ZrS2 (P-3m1): theory against experiment

Density. Calculations give 4.02 g/cm³ with HSE06+D3, 3.946 g/cm³ with PBE+D3(BJ) and 3.89 g/cm³ with vdW-DF-cx. Measurements give 3.82 g/cm³ (pycnometry), 3.78 g/cm³, 3.87 g/cm³ (C6 (CdI2 type), 298 K) and 3.81 g/cm³.

Highest zone-center phonon (calculated without LO-TO splitting). Calculations give 328.4 cm⁻¹ with r2SCAN+rVV10, 324.2 cm⁻¹ with PBE+D3(BJ), 313.3 cm⁻¹ with CHGNet 0.3.0+D3(BJ) (machine-learned potential), 346 cm⁻¹ with HSE06+D3, 318.1 cm⁻¹ with optB88-vdW, 329.1 cm⁻¹ with DFT-LDA, 305.1 cm⁻¹ with vdW-DF2, 326.3 cm⁻¹ with vdW-DF-cx and 324.5 cm⁻¹ with PET-MAD-S 1.6+D3(BJ) (machine-learned potential). In the lab it is 335 cm⁻¹ (Raman at room temperature).

Lattice constant c. Calculations give 5.717 Å with PBE+D3(BJ). Experiment gives 5.829 Å (CdI2 type), 5.87 Å (CdI2 type) and 5.813 Å (CdI2 type).